First-principles data

orthorhombic LaPtPdGa2 (Cmme, no. 67), Au on the Pt site, 1 in 6 / r2SCAN meta-GGA / a 6.098 Å / cell length b 6.439 Å / lattice constant c 10.03 Å / mean dopant–neighbour distance over the 5 closest atoms 2.623 Å / per-atom volume change ΔV/V0 0.570 %
monoclinic YPd (P21/m, no. 11) / r2SCAN meta-GGA / a 3.744 Å / cell length b 4.553 Å / lattice constant c 5.571 Å / ρ 7.251 g/cm³ / mean distance to the closest neighbouring atom 2.904 Å / average nearest-neighbor distance around Y (CN = 7) 2.984 Å
orthorhombic Y2PdCuAl4 (Amm2, no. 38), Au on the Cu site, 1 in 4 / r2SCAN meta-GGA / a 6.821 Å / cell length b 4.278 Å / lattice constant c 10.23 Å / mean dopant–neighbour distance over the 9 closest atoms 2.791 Å / per-atom volume change ΔV/V0 0.786 %
rhombohedral Mg2GaAl3O8 (R3m, no. 160), P on the O site (next to 3 Al and 1 Mg), 1 in 32 / r2SCAN meta-GGA / a 5.766 Å / lattice constant c 14.36 Å / mean dopant–neighbour distance over the 4 closest atoms 2.350 Å / per-atom volume change ΔV/V0 2.952 %
rhombohedral Pd2Te3 (R-3c, no. 167), I on the Te site, 1 in 18 / DFT (PBEsol) / a 7.140 Å / lattice constant c 16.28 Å / mean dopant–neighbour distance over the 4 closest atoms 2.827 Å / per-atom volume change ΔV/V0 0.832 %
trigonal Ti3Cr3CN5 (P3m1, no. 156) / r2SCAN meta-GGA (remark: not the ground state) / a 2.988 Å / lattice constant c 14.53 Å
tetragonal YBiSe (P4/nmm, no. 129) / r2SCAN meta-GGA / a 4.264 Å / lattice constant c 8.937 Å
rhombohedral LaAlO3 (R-3c, no. 167), Ni on the Al site, 7.14% Ni / r2SCAN meta-GGA / a 5.376 Å / lattice constant c 13.12 Å / mean dopant–neighbour distance over the 6 closest atoms 1.941 Å / per-atom volume change ΔV/V0 0.349 %
Cd2GeAs4 (Pnma), Cu substituting for Cd, 1 in 8 / r2SCAN meta-GGA / a 7.196 Å / cell length b 7.426 Å / lattice constant c 12.63 Å / mean dopant–neighbour distance over the 4 closest atoms 2.479 Å / per-atom volume change ΔV/V0 -2.806 %
tetragonal ScCoIn5 (P4/mmm, no. 123), Ni on the Co site, 1 in 4 / r2SCAN meta-GGA / a 4.490 Å / lattice constant c 7.287 Å / mean dopant–neighbour distance over the 8 closest atoms 2.686 Å / per-atom volume change ΔV/V0 0.239 %
cubic CrRuIrGa (F-43m, no. 216) / DFT (PBEsol) (remark: not the ground state) / a 5.965 Å / ρ 12.99 g/cm³ / mean distance to the closest neighbouring atom 2.583 Å / shortest interatomic distance d_min 2.583 Å
tetragonal NbFeNi2 (I4/mmm, no. 139) / r2SCAN meta-GGA / a 3.652 Å / lattice constant c 7.461 Å
MgZn6O7 (Cm), Al substituting for Zn (site 3 of 6), 1 in 18 / r2SCAN meta-GGA / a 14.01 Å / cell length b 3.222 Å / lattice constant c 7.880 Å / mean dopant–neighbour distance over the 4 closest atoms 1.791 Å / per-atom volume change ΔV/V0 -0.058 %
hexagonal Hf5Ge3 (P63/mcm, no. 193), Ti on the Hf site (8-fold site), 10% Ti / r2SCAN meta-GGA / a 7.921 Å / lattice constant c 5.483 Å / mean dopant–neighbour distance over the 8 closest atoms 2.760 Å / per-atom volume change ΔV/V0 -1.806 %
tetragonal SrCa6Mg2 (P4/mmm, no. 123), La on the Ca site (site 2 of 3), 1 in 24 / r2SCAN meta-GGA / a 5.288 Å / lattice constant c 13.18 Å / mean dopant–neighbour distance over the 12 closest atoms 3.887 Å / per-atom volume change ΔV/V0 -0.246 %
cubic HgTe (F-43m, no. 216), Fe on the Hg site, 1 in 16 / r2SCAN meta-GGA / a 6.546 Å / mean dopant–neighbour distance over the 4 closest atoms 2.635 Å / per-atom volume change ΔV/V0 -1.484 %
triclinic Pd8SnAs2 (P-1, no. 2) / r2SCAN meta-GGA / a 4.806 Å / cell length b 5.713 Å / lattice constant c 7.258 Å / ρ 10.67 g/cm³ / mean distance to the closest neighbouring atom 2.513 Å / shortest interatomic distance d_min 2.438 Å
rhombohedral WSi4C5 (R3m, no. 160), Sn on the Si site (site 4 of 4), 1 in 16 / r2SCAN meta-GGA / a 3.113 Å / lattice constant c 39.71 Å / mean dopant–neighbour distance over the 4 closest atoms 2.093 Å / per-atom volume change ΔV/V0 2.166 %
1T-TaS2 (P-3m1, no. 164), Ga on the Ta site, 1 in 9 / r2SCAN+D3(BJ) / a 3.401 Å / lattice constant c 5.843 Å / mean dopant–neighbour distance over the 6 closest atoms 2.442 Å / per-atom volume change ΔV/V0 0.809 %
orthorhombic KLi2As (Pmmn, no. 59) / HSE06 hybrid DFT / a 4.436 Å / cell length b 6.682 Å / lattice constant c 6.284 Å / ρ 2.281 g/cm³ / mean distance to the closest neighbouring atom 2.791 Å / shortest interatomic distance d_min 2.595 Å [measured: a = 4.458, b = 6.715, c = 6.27 Å (on the paper's own axes)]
Ti2C (I41/amd), Ga substituting for Ti, 1 in 16 / DFT (PBEsol) / a 6.034 Å / lattice constant c 8.518 Å / mean dopant–neighbour distance over the 3 closest atoms 2.199 Å / per-atom volume change ΔV/V0 -0.747 %
InSbSe3, sheet / DFT (PBEsol) / a 3.931 Å / cell length b 6.815 Å / thickness between the outermost atoms 6.883 Å
NiIn6 (P4/mmm), Cd substituting for In (site 3 of 3), 1 in 24 / r2SCAN meta-GGA (remark: doubtful: the cells may differ in a second way, such as a distortion that only some of them made, so their differences needn't come from the stated change) / a 4.443 Å / lattice constant c 8.283 Å / per-atom volume change ΔV/V0 0.071 %
LN-type ZnTiO3, P on the O site, 1 in 24 / HSE06 hybrid DFT / a 5.140 Å / lattice constant c 13.95 Å / mean dopant–neighbour distance over the 4 closest atoms 2.356 Å / per-atom volume change ΔV/V0 4.666 %